DFT results

| Compound | Symmetry | Case | Method | Remark | Result | lab value |
|---|---|---|---|---|---|---|
| Z-phase NbCrN | - | neutral V$_{Nb}$ defect, supercell of 24 atoms | r²SCAN | - | avg. 1NN radial relaxation around the defect (+ outward, − inward) 0.049 angstrom; largest displacement magnitude among host-lattice atoms 0.080 angstrom | - |
| Ta$_2$Nb$_3$Ru | Cmmm | (0 1 0) face, 6.8 Å slab | r²SCAN | - | mean density of states in a window of roughly ±0.2 eV centred on E$_F$ 1.085 states/eV per atom | - |
| Lu$_2$MoO$_6$ | I-42m | - | HSE | - | lattice constant a 4.020 angstrom; c-axis lattice parameter 15.13 angstrom | - |
| BaPdAg$_2$Ga$_4$ | R-3m | (10-10) face, 3.8 Å slab | GGA-PBEsol | doubtful | mean density of states in a window of roughly ±0.2 eV centred on E$_F$ 0.559 states/eV per atom | - |
| BaNi$_2$Sn$_2$O$_7$ | I4/mmm | neutral V$_{O}$ defect (6-fold site), supercell of 24 atoms | HSE | not the ground state | mean density of states in a window of roughly ±0.4 eV centred on E$_F$ 0.001 states/eV per atom; total spin moment per cell 8 μB; maximum atom-resolved spin moment 1.754 μB | - |
| magnesium sesquicarbide (Mg$_2$C$_3$) | C2/m | - | GGA-PBEsol | - | calculated largest eigenvalue gap in the neighborhood of the Fermi level 1.677 eV; calculated energy separation between the highest filled and lowest empty states 1.677 eV | - |
| Zr$_4$Co$_7$Ge$_6$ | Im-3m | Ga$_{Co}$ defect (6-fold site), 1 out of 14 | rMS-RPBEl | - | mean density of states in a window of roughly ±0.4 eV centred on E$_F$ 0.657 states/eV per atom | - |
| Ba2Fe2OSe2F2 | I4/mmm | (100) surface, 4.1 Å film | r²SCAN | - | electron affinity (EA) 3.93 eV | - |
| Hf4AlC2Se | P-6m2 | (11-20) surface, 8.3 Å film | HISS | - | mean density of states in a window of roughly ±0.2 eV centred on E$_F$ 0.373 states/eV per atom | - |
| FeAlSi | I4mm | neutral V$_{Fe}$ defect, supercell of 27 atoms | HISS | - | mean density of states in a window of roughly ±0.4 eV centred on E$_F$ 0.146 states/eV per atom; spin polarization near E$_F$ 55.08 %; total spin moment per cell 9.041 μB; maximum atom-resolved spin moment 1.750 μB | - |
| MgHf$_5$Ir$_6$ | Immm | - | HSEsol | - | calculated energy gap 0.00 eV | - |
| Fe$_5$CoGe$_6$ | P2/m | neutral Fe$_{Ge}$ defect (next to 6 Fe), 24 atoms per supercell, pure elements as reference | r²SCAN | - | defect formation energy 0.38 eV | - |
| Ca2CdO3 | P-3m1 | (10-10) surface, 8.8 Å film | HSEsol | - | valence band maximum below the vacuum level 4.08 eV | - |
| YAgS2 | P2/m | Hg substituting for Ag, 1 in 8 | GGA-PBEsol | - | substitution energy E$_{sub}$ 0.84 eV | - |
| EuIr$_2$Si$_2$ | I4/mmm | (1 0 0) face, 6.1 Å slab | HSE | - | calculated energy gap 0.00 eV | bulk EuIr2Si2 (I4/mmm): band gap = 0 eV (a metal, no gap) |
| Pd$_2$AgCu$_3$ | P4/mmm | (1 0 1) face, 5.7 Å slab | HSE | - | work function φ 4.39 eV | - |
| Y$_2$Ga$_2$Se | R-3m | S$_{Se}$ defect, 1 out of 7 | GGA-PBEsol | - | substitution energy E$_{sub}$ -0.36 eV | - |
| BaAl2Te4 | P4/nbm | (101) surface, 13.1 Å film | HISS | doubtful: it includes the strain energy of another functional's geometry | surface energy σ 0.47 J m-2 | - |
| Ga$_3$Al$_3$PSb$_5$ | Pmm2 | As$_{Sb}$ defect (site 4 of 5), 1 out of 10 | r²SCAN | - | lattice constant a 4.246 angstrom; b lattice parameter 4.247 angstrom; c-axis lattice parameter 18.00 angstrom; average distance from the dopant site to its 4 nearest neighbors 2.495 angstrom; relative variation of the volume per atom -2.011 % | - |
| LiCa$_2$RuO$_6$ | P2$_1$/c | neutral Li$_{Ru}$ defect, 40 atoms per supercell, pure elements as reference | r²SCAN | doubtful | defect formation energy 6.55 eV | - |
| CuTi2Te4 | I41/amd | Cr substituting for Cu, 1 in 4 | HISS | - | total spin moment per cell 10.37 μB; maximum atom-resolved spin moment 3.708 μB | - |
| chalcopyrite AGS | - | Y$_{Ag}$ defect, 1 out of 16 | PET-OMat-S (machine-learned potential) | - | substitution energy E$_{sub}$ -2.26 eV | - |
| Sr4ZnCdO6 | C2/m | - | AM05 | doubtful | hole conductivity effective mass (directional harmonic mean) 1.579 mₑ | - |
| PbGe$_3$Se$_6$ | Pm | - | rev-vdW-DF2 | - | mean bond length at the Ge site for 6-fold coordination 2.742 angstrom; mean bond length at the Pb site for 6-fold coordination 2.964 angstrom | - |